* InBi4 (space group C2/m): r2SCAN+rVV10 incompressibility 34 GPa
* Hf4VN4 (space group I4/m): r2SCAN meta-GGA incompressibility 209 GPa
* rhombohedral germanium telluride: r2SCAN meta-GGA incompressibility 32 GPa; vs observed: bulk modulus 36.7 GPa (resonant ultrasound spectroscopy at room temperature)
* Sr3RuO6 (space group P21/c): r2SCAN meta-GGA incompressibility 115 GPa
* LaAuSb2 (space group P4/nmm): r2SCAN+rVV10, Reuss's bound at 300 K incompressibility 69 GPa
* SrRh2SnP (space group P4/nmm): r2SCAN meta-GGA incompressibility 117 GPa
* Ni3MnS4 (space group P-43m): r2SCAN meta-GGA incompressibility 48 GPa